Calculated properties

Task: estimate the optB86b-vdW result for Cr2O3 (space group R-3c).
Answer: bulk modulus K 215 GPa
Experimentally, Cr2O3 (R-3c) has a bulk modulus of 232.5 GPa.

Q: What does r²SCANh give for KInS2 (space group C2/c, No. 15) (on the r2SCAN+rVV10 structure)?
A: The calculated band gap is 3.3 eV.

Q: What does revPBE give for θ-CuAl2 (space group I4/mcm)?
A: The a is 6.088 Å and the unit-cell parameter c is 4.911 Å.
In the lab, it shows a = 6.062, c = 4.89 Å (tetragonal).

Q: What does HSE06 give for rock-salt SrTe (space group Fm-3m, No. 225)?
A: The bulk modulus K is 34 GPa.
When it is measured, the bulk modulus is 40 GPa (powder, high-pressure X-ray diffraction).